Formula	Space group	Case	Functional	Remark	Result	observed
ZnPtAs2	R3m	-	GGA-PBEsol	-	near-Fermi-level density of states (DOS, window half-width ≈ 0.2 eV) 0.493 states/eV per atom; mean Fermi velocity ⟨v$_{F}$⟩ 6.086 10⁵ m/s	-
NaAgCl$_{2}$	P4/mmm, No. 123	chlorine-site selenium (SeCl) (next to 4 Ag and 2 Na), 1 out of 16	PET-OMat-S (machine-learned potential)	-	ΔE$_{sub}$ 1.75 eV	-
alpha-Sr2VO4	I4/mmm	-	GGA-PBEsol	-	mean atomic volume 12.8 Å³ per atom	volume = 13.22 Å³/atom (diffraction)
Sc2InGaO6	R3	neutral In-on-Sc antisite (site 1 of 2), 40-atom cell, from the pure elements	GGA-PBE	doubtful: it includes the strain energy of another functional's geometry	formation energy 5.03 eV	-
Cu	-	(111) film, about 10 Å thick, with Ni for the outermost Cu	r²SCAN	-	near-Fermi-level density of states (DOS, window half-width ≈ 0.2 eV) 0.712 states/eV per atom	-
CsReN$_{2}$F$_{2}$	C2/c, No. 15	-	GGA-PBEsol	-	E$_{form}$ -1.06 eV atom⁻¹	-
CoPtGeSi	P2$_{1}$, No. 4	(001) face, 5.5 Å thick layer	revPBE	-	work function 4.96 eV	-
GeSi$_{5}$	Imm2, No. 44	(100) face, slab thickness 3.9 Å, H-passivated	HSEsol	-	ionization potential 5.56 eV	-
ordered Ta$_{0.25}$Nb$_{0.75}$S$_{2}$	P-3m1, No. 164	-	r2SCAN+D3(BJ)	-	near-Fermi-level density of states (DOS, window half-width ≈ 0.4 eV) 0.502 states/eV per atom; max. Γ phonon freq. (computed cell) 396.2 cm-1; mixing energy relative to TaS$_{2}$ and NbS$_{2}$ in the P-3m1 structure -2.317 meV atom⁻¹	-
In2SSe	Cm	-	PET-MAD-S 1.6+D3(BJ) (machine-learned potential)	-	E$_{form}$ -0.71 eV atom⁻¹	-
NbWS$_{2}$Se$_{2}$	P-6m2, No. 187	sulfur-site phosphorus (PS), 1 out of 8	PBE+D3(BJ)	-	ΔE$_{sub}$ 1.59 eV	-
C49 HfSi$_{2}$	Cmcm, No. 63	(110) face, 10.7 Å thick layer	r²SCAN	-	work function 3.18 eV	HfSi2 (Cmcm): work function = 4.51 eV (298 K)
TiO$_{2}$	Pnma, No. 62	-	GGA-PBE	-	E$_{form}$ -3.05 eV atom⁻¹	TiO2 (tetragonal (γ)): formation enthalpy = -944 kJ/mol (298 K)
Mg2Cd6Se4TeS3	Cm	-	MACE-MPA-0+D3(BJ) (machine-learned potential)	-	mean atomic volume 27.5 Å³ per atom	-
ordered GaP$_{0.5}$As$_{0.5}$	Pmc2$_{1}$, No. 26	-	LAK	doubtful: it includes the strain energy of another functional's geometry	E$_{form}$ -0.50 eV atom⁻¹	-
SnTe$_{2}$	I4$_{1}$/amd, No. 141	-	r²SCAN	-	near-Fermi-level density of states (DOS, window half-width ≈ 0.4 eV) 0.577 states/eV per atom	-
PdAuAg$_{6}$	P4/mmm, No. 123	neutral antisite palladium on the gold sublattice (PdAu), 32-atom supercell	r²SCAN	-	average outward displacement of the defect's nearest neighbors -0.020 Å; displacement d$_{max}$ of the most displaced host atom 0.023 Å	-
GeSi3O8	C2/m	neutral Si vacancy (site 1 of 2), 36-atom cell	GGA-PBEsol	doubtful: the moment doesn't fit the electron count, so bands are partly filled on this k-mesh	calculated widest DOS gap near the Fermi level E$_{F}$ 3.762 eV; calculated HOMO-LUMO gap 0.000 eV	-
InSbSe$_{3}$	C2/m, No. 12	freestanding sheet, layer count 2	r2SCAN+D3(BJ)	-	average nearest-neighbor distance 2.751 Å; vertical distance between the top and bottom atoms 16.23 Å; mean interlayer distance 9.537 Å	-
monoclinic Ga$_{2}$S$_{3}$	-	sulfur-site chlorine (ClS) (site 3 of 3), 1 out of 18	GGA-PBE	-	calculated widest DOS gap near the Fermi level E$_{F}$ 1.188 eV; calculated HOMO-LUMO gap 0.000 eV	undoped Ga2S3 (Cc): band gap = 3.2 eV
ordered Sc$_{0.5}$In$_{0.5}$N	P4/mmm, No. 123	(110) face, 11.4 Å thick layer	PBE+D2	-	ionization potential 3.76 eV	-
AgO4I	I41/a	(001) surface, 8.8 Å film	LDA	-	work function 7.29 eV	-
ZrTiTe$_{2}$P	-	freestanding sheet	LDA	-	work function 5.23 eV	-
MoSi	P2$_{1}$3, No. 198	(001) face, 7.3 Å thick layer	r²SCAN	doubtful: it includes the strain energy of another functional's geometry	γ$_{surf}$ 2.28 J m⁻²	-
TiNbSi$_{4}$	Amm2, No. 38	-	RPBE	-	near-Fermi-level density of states (DOS, window half-width ≈ 0.2 eV) 0.410 states/eV per atom	-
SnO$_{2}$	P3$_{2}$21, No. 154	-	MACE-MPA-0 (machine-learned potential)	-	mean atomic volume 19.4 Å³ per atom	SnO2 (P42/mnm): volume = 11.97 Å³/atom (diffraction)
Tl$_{6}$TeO$_{6}$	R-3, No. 148	(0001) face, 3.7 Å thick layer	r²SCAN	-	ionization potential 5.55 eV	-
ZrSnN2Cl2	Pmm2	-	PBE+D3(BJ)	-	mean atomic volume 19.7 Å³ per atom	-
Hg2SSe	P3m1	(11-20) surface, 8.5 Å film	r²SCAN	doubtful: it includes the strain energy of another functional's geometry	γ$_{surf}$ 0.15 J m⁻²	-
Mg$_{3}$P$_{2}$	P-3m1, No. 164	(11-20) face, 10.3 Å thick layer	vdW-DF-cx	-	E$_{vac}$ − E$_{CBM}$ 3.32 eV	-
Sc$_{2}$CSe	R-3m, No. 166	-	revPBE	-	near-Fermi-level density of states (DOS, window half-width ≈ 0.2 eV) 0.081 states/eV per atom	-
TiTaSi$_{4}$	Amm2, No. 38	-	r²SCAN	-	near-Fermi-level density of states (DOS, window half-width ≈ 0.4 eV) 0.369 states/eV per atom	-